LaCu₃Pt₂ [P6/mmm]
functional: DFT-r2SCAN
lattice constant a: 5.245 Å
lattice constant c: 4.244 Å
density: 11.82 g/cm³
mean distance to the nearest neighbour: 2.677 Å
shortest distance from Pt to its first shell of neighbours: 2.607 Å
longest distance from Pt to its first shell of neighbours: 2.607 Å

RuNiAl4 [I4/mmm], -1% biaxial strain in the (001) plane
functional: DFT-PBEsol
lattice constant a: 5.869 Å
lattice constant c: 5.436 Å
density: 4.747 g/cm³
mean distance to the nearest neighbour: 2.481 Å
shortest distance from Ni to its first shell of neighbours: 2.481 Å
longest distance from Ni to its first shell of neighbours: 2.718 Å

Rh₂Ni₃Al₁₀ [P4/mmm], ε_biax = +1.5% in the (001) plane
functional: DFT-PBEsol
lattice constant a: 4.232 Å
lattice constant c: 13.36 Å
density: 4.524 g/cm³
mean distance to the nearest neighbour: 2.492 Å
shortest distance from Ni to its first shell of neighbours: 2.467 Å
longest distance from Ni to its first shell of neighbours: 2.688 Å

B2 PdAl [Pm-3m], at 5 GPa
functional: DFT-r2SCAN
lattice constant a: 3.024 Å
density: 8.013 g/cm³
mean distance to the nearest neighbour: 2.619 Å
shortest distance from Pd to its first shell of neighbours: 2.619 Å
longest distance from Pd to its first shell of neighbours: 2.619 Å
change in volume: -2.687 %
lab value: PdAl (CsCl type, Pm-3m) at ambient pressure: a = 3.049 Å (phase stable above 1128 K); PdAl (cubic, Pm-3m) at ambient pressure: density 7.812 g/cm³ (phase stable above 1128 K, X-ray)

Ga2AlAs3 [Imm2], -1.6% uniaxial strain along [010]
functional: DFT-PBEsol
lattice constant a: 4.027 Å
lattice constant b: 11.88 Å
lattice constant c: 5.726 Å
density: 4.743 g/cm³
mean distance to the nearest neighbour: 2.451 Å
shortest distance from As to its first shell of neighbours: 2.448 Å

hexagonal close-packed technetium
functional: DFT-PBEsol
lattice constant a: 2.722 Å
lattice constant c: 4.354 Å
density: 11.64 g/cm³
mean distance to the nearest neighbour: 2.685 Å
lab value: a = 2.743, c = 4.4 Å (hexagonal), density 11.5 g/cm³ (at STP)

ordered NbAs₀.₂₅P₀.₇₅ [Pmm2], uniaxially strained by +1.5% along [010]
functional: DFT-PBEsol
lattice constant a: 3.320 Å
lattice constant b: 3.408 Å
lattice constant c: 11.32 Å
density: 6.993 g/cm³
mean distance to the nearest neighbour: 2.530 Å
shortest distance from P to its first shell of neighbours: 2.509 Å

BaCaHf₂O₆ [Pm], uniaxially strained by +2.25% along [010]
functional: DFT-PBEsol
lattice constant a: 4.137 Å
lattice constant b: 5.949 Å
lattice constant c: 5.780 Å
density: 7.358 g/cm³
mean distance to the nearest neighbour: 2.151 Å
shortest distance from Ba to its first shell of neighbours: 2.823 Å

Zr₄CAs₄ [I4/mmm]
functional: DFT-PBEsol
lattice constant a: 4.620 Å
lattice constant c: 21.68 Å
density: 4.855 g/cm³
mean distance to the nearest neighbour: 2.503 Å

CsYCdSe₃ [Cmcm], ε_biax = +1% in the (010) plane
functional: DFT-PBE
lattice constant a: 4.345 Å
lattice constant b: 16.26 Å
lattice constant c: 11.32 Å
density: 4.743 g/cm³
mean distance to the nearest neighbour: 2.870 Å
shortest distance from Cd to its first shell of neighbours: 2.629 Å
lab value: CsYCdSe3 (Cmcm): a = 4.239, b = 15.819, c = 11.064 Å (153 K, diffraction, on the paper's own axes); unstrained CsYCdSe3 (orthorhombic, Cmcm): density 5.114 g/cm³ (153 K, calculated from X-ray cell)

ordered Ge₀.₅Si₀.₅C [R3m]
functional: PBE+D3(BJ)
lattice constant a: 3.160 Å
lattice constant c: 21.14 Å
density: 3.400 g/cm³
mean distance to the nearest neighbour: 1.825 Å
shortest distance from Si to its first shell of neighbours: 1.825 Å
longest distance from Si to its first shell of neighbours: 1.825 Å

Nd₂Mn₂In [P4/mbm]
functional: DFT-PBE
lattice constant a: 7.559 Å
lattice constant c: 4.159 Å

Li₂CuTi [P4/mmm], pressurized to 16 GPa
functional: DFT-PBEsol
lattice constant a: 3.402 Å
lattice constant c: 4.177 Å
density: 4.304 g/cm³
mean distance to the nearest neighbour: 2.406 Å
mean distance from the Li site to its 12 nearest neighbours: 2.598 Å

Cr₃Ni₂Ge [I-42d]
functional: DFT-PBE
lattice constant a: 7.569 Å
lattice constant c: 10.82 Å

HfPdSe₄ [P2/m], ε_biax = +1% in the (100) plane
functional: rev-vdW-DF2
lattice constant a: 5.810 Å
lattice constant b: 3.790 Å
lattice constant c: 6.231 Å
density: 7.273 g/cm³
mean distance to the nearest neighbour: 2.592 Å
shortest distance from Hf to its first shell of neighbours: 2.657 Å

CoPdTe4 [P2/m]
functional: DFT (LDA)
lattice constant a: 5.138 Å
lattice constant b: 3.836 Å
lattice constant c: 6.779 Å
density: 8.401 g/cm³
mean distance to the nearest neighbour: 2.532 Å
β of the conventional cell: 90.94 °